Calculated properties

We ran DFT-PBEsol on Nb2O8TaW in Pmmm and found that its cell volume per atom is 11.5 Å3/atom.
We ran PET-OMat-S (machine-learned potential) on RuCoPdSi6 in P3m1 and found that its cell volume per atom is 14.7 Å3/atom.
We ran PET-OMAD-S+D3(BJ) (machine-learned potential) on InGaSb2 in F-43m and found that its cell volume per atom is 30.4 Å3/atom.
We ran DFT-PBE on F6SnZn in Pm ((100) plane strained biaxially by -4.5%) and found that its cell volume per atom is 12.9 Å3/atom. Experiment gives unstrained F6SnZn (R-3) a volume of 13.55 Å³/atom (diffraction).
We ran PET-MAD-S 1.6 (machine-learned potential) on Na6SiTe in Pmmm and found that its cell volume per atom is 37.1 Å3/atom.
When As2Ga3N5 in I-4m2 is calculated with DFT-r2SCAN, the cell volume per atom is 13.0 Å3/atom.
When TiMoVN3 in Imm2 (at 6 GPa) is calculated with DFT (LDA), the cell volume per atom is 8.9 Å3/atom.
We ran PET-MAD-S 1.6 (machine-learned potential) on AlB2GaN4 in P3m1 ((0001) plane strained biaxially by -3%) and found that its cell volume per atom is 7.9 Å3/atom.
We ran DFT-PBEsol on PbSiO4 in Cmmm and found that its cell volume per atom is 10.8 Å3/atom.
We ran SevenNet-l3i5 (machine-learned potential) on AlO4SiTl in P63 and found that its cell volume per atom is 15.6 Å3/atom. Experimentally, AlO4SiTl (P21/c) has a volume of 15.04 Å³/atom (diffraction).
When ordered Cd0.125Mg0.875 in P-6m2 is calculated with RPBE, the cell volume per atom is 23.0 Å3/atom.
We ran DFT-PBEsol on Fe4MnV in P-6m2 (remark: doubtful) and found that its cell volume per atom is 11.4 Å3/atom.
We ran PET-OMat-S (machine-learned potential) on C7HfTa4W2 in R3m ((0001) plane strained biaxially by +1.5%) and found that its cell volume per atom is 11.4 Å3/atom.
When I2P2VW in P-6m2 is calculated with rev-vdW-DF2, the cell volume per atom is 21.9 Å3/atom.
When Cs2F4Zn in I4/mmm (at 2 GPa) is calculated with MACE-MPA-0 (machine-learned potential), the cell volume per atom is 18.9 Å3/atom.
When Hf5ZrN6 in P2/m (-1% biaxial strain in the (001) plane) is calculated with PET-OMat-S (machine-learned potential), the cell volume per atom is 11.6 Å3/atom.
When ordered In0.5Ga0.5As in R-3m ((0001) plane strained biaxially by +1.6%) is calculated with PBE+D4, the cell volume per atom is 21.1 Å3/atom.
We ran AM05 on NaO5PV in C2/c (collinear AFM, moments changing sign from one (001) plane to the next) and found that its cell volume per atom is 10.9 Å3/atom. As measured, NaO5PV (P21/c) has a volume of 11.10 Å³/atom (293 K, diffraction).
When CdCl2 in R-3m (uniaxially strained by +1% along [11-20]) is calculated with DFT (LDA), the cell volume per atom is 23.0 Å3/atom. Experimentally, unstrained CdCl2 (R-3m) has a volume of 24.94 Å³/atom (diffraction).
We ran DFT-PBE on CoPdSi2 in P21 ((001) plane strained biaxially by +1%) and found that its cell volume per atom is 12.7 Å3/atom.
When 19H-SiC in P3m1 (+1% biaxial strain in the (10-10) plane) is calculated with SevenNet-0 (machine-learned potential), the cell volume per atom is 10.6 Å3/atom. In experiments on unstrained SiC (P3m1), the volume is 10.34 Å³/atom (diffraction).
We ran MACE-MPA-0 (machine-learned potential) on H2Mg2SiO5 in Imm2 and found that its cell volume per atom is 12.0 Å3/atom.
When SbBiSeTe2 in R3m is calculated with DFT (LDA), the cell volume per atom is 30.3 Å3/atom.
We ran PET-OMat-S+D3(BJ) (machine-learned potential) on AsIn3P2 in P3m1 ((0001) plane strained biaxially by -1.5%) and found that its cell volume per atom is 26.0 Å3/atom.